Calculated properties

| compound | space group | system | theory | remark | maximum zone-center phonon frequency (no LO-TO splitting) [1/cm] | measured |
|---|---|---|---|---|---|---|
| Cl2 K1 Tl1 | P-3m1 | - | DFT-PBE | without LO-TO splitting | 150 | - |
| HfZrS2Se2 | P-3m1 | +2% uniaxial strain along [1-100] | PBE+D3(BJ) | without LO-TO splitting | 321 | - |
| HfMoN2 | P-6m2 | - | MACE-MPA-0 (machine-learned potential) | without LO-TO splitting | 437 | - |
| Nb2 S3 Se1 | P3m1 | - | GFN1-xTB (tight binding) | without LO-TO splitting | 342 | - |
| AlSb | F-43m | +1.6% uniaxial strain along [110], other dimensions held | PBE+D3(BJ) | without LO-TO splitting | 313 | unstrained AlSb (F-43m): highest zone-centre phonon 319 cm⁻¹ (infrared reststrahlen reflectivity) |
| zinc-blende BP | F-43m | +3% biaxial strain in the (001) plane, other dimensions held | MACE-MPA-0 (machine-learned potential) | without LO-TO splitting | 473 | unstrained BP (zinc blende, F-43m): highest zone-centre phonon 794 cm⁻¹ (300 K, Raman scattering) |
| As1 Ga1 In1 P1 | Pmm2 | - | PET-OMat-S (machine-learned potential) | without LO-TO splitting | 306 | - |
| P | - | two-dimensional crystal | DFT (LDA) | without LO-TO splitting | 555 | - |
| Be1 Cd2 Hg1 Te4 | Pmm2 | - | DFT-PBEsol | without LO-TO splitting | 434 | - |
| Ni1 Si2 | Fm-3m | - | LAK | without LO-TO splitting | 341 | - |
| Mn1 Ni4 Pd1 Pt2 | Pmm2 | - | PET-OMat-S (machine-learned potential) | without LO-TO splitting | 243 | - |
| Al2 B3 Ga1 N6 | P3m1 | +3% [11-20]/[1-100] shear strain | DFT-PBEsol | without LO-TO splitting | 1207 | - |
| Mg1 O6 Pb2 Te1 | Fm-3m | +1% (001) biaxial strain | DFT (r2SCAN) | without LO-TO splitting | 768 | unstrained Mg1 O6 Pb2 Te1 (Fm-3m): highest zone-centre phonon 761 cm⁻¹ (powder, Raman) |
| Al1 As1 B1 Bi1 | P3m1 | - | SevenNet-l3i5 (machine-learned potential) | without LO-TO splitting | 587 | - |
| Cl1 H1 Na2 | R-3m | - | DFT-PBEsol | without LO-TO splitting | 661 | - |
| C2 V1 W1 | P-6m2 | - | DFT-PBE | without LO-TO splitting | 739 | - |
| Al1 N1 P1 Sb1 | R3m | in the GaAlNP lattice | PET-MAD-S 1.6 (machine-learned potential) | without LO-TO splitting | 674 | - |
| Hg2 Li4 Ni1 Sn1 | R3m | - | PET-OMat-S (machine-learned potential) | without LO-TO splitting | 361 | - |
| Li2 Pb1 Sn1 | P4/mmm | - | DFT-PBE | without LO-TO splitting | 279 | - |
| Al1 B2 N4 Y1 | R3m | - | PET-OMAD-S (machine-learned potential) | without LO-TO splitting | 1100 | - |
| C2 Hf1 Nb1 | P4/mmm | - | DFT (r2SCAN) | without LO-TO splitting | 615 | - |
| Mg2 Ni2 Sn1 | P4/mbm | - | SevenNet-0 (machine-learned potential) | without LO-TO splitting | 263 | - |
| In2GaP3 | Imm2 | +4.5% shear strain between [010] and [001] | MACE-MPA-0 (machine-learned potential) | without LO-TO splitting | 335 | - |
| C5 Nb4 Ta1 | P-6m2 | - | PET-OMat-S (machine-learned potential) | without LO-TO splitting | 639 | - |
| Al1 Mg1 | R-3m | - | PET-OMat-S (machine-learned potential) | without LO-TO splitting | 288 | - |
| HfSiO4 | I-4m2 | -1.5% biaxial strain in the (001) plane | DFT (LDA) | without LO-TO splitting | 853 | unstrained HfSiO4 (I41/amd): highest zone-centre phonon 1022 cm⁻¹ (powder, Raman spectroscopy) |
| Ge3 Si1 | P-4m2 | +3% [100]/[001] shear strain | DFT-PBE | without LO-TO splitting | 379 | - |
| In8 P7 Sb1 | Cm | - | GFN1-xTB (tight binding) | without LO-TO splitting | 344 | - |
| hexagonal close-packed Ag | - | under biaxial strain of +3% in the (0001) plane, other dimensions fixed | DFT-PBEsol | without LO-TO splitting | 160 | - |
| Hf1 Ni2 Si4 Ti1 | Pm | - | MACE-MPA-0 (machine-learned potential) | without LO-TO splitting | 331 | - |
| Al2 As1 In2 Sb3 | Pmm2 | -1.6% (100) biaxial strain | PET-OMAD-S (machine-learned potential) | without LO-TO splitting | 326 | - |
| Al7 As6 Sb1 | R3m | - | PET-OMAD-S (machine-learned potential) | without LO-TO splitting | 375 | - |